r2SCAN meta-GGA run on hexagonal BaAuSb in P6_3/mmc finished: density = 8.06 g/cm³, energy above competing phases = -127 meV/atom, cohesive energy = 3.75 eV/atom, states at Fermi level = 0.03 per eV per atom
DD-r2SCANH with spin-orbit coupling run on tetragonal CuZn2GaTe4 in I-42m finished: theoretical band gap = 1.5 eV
r2SCAN+rVV10 run on tetragonal Y2MgRuCl in P4/nmm finished: density = 4.93 g/cm³, cohesive energy = 4.56 eV/atom, states at Fermi level = 0.459 per eV per atom
r2SCAN meta-GGA run on orthorhombic YbGaH in Cmcm finished: volume = 16 Å³/atom
vdW-DF-cx run on KBa3S3Cl in R3m finished: energy of formation = -2.1 eV/atom
r2SCAN meta-GGA run on hexagonal CsIrH3 in P6_3/mmc finished: density = 6.17 g/cm³, energy above competing phases = 152 meV/atom, cohesive energy = 3.18 eV/atom, states at Fermi level = 0.18 per eV per atom
r2SCAN meta-GGA run on NaCl-type ThP finished: volume = 25 Å³/atom; vs experiment: volume = 24.69 Å³/atom (diffraction)
HSE06 hybrid DFT run on orthorhombic Cu2SiS3 in Cmc2_1 finished: volume = 18 Å³/atom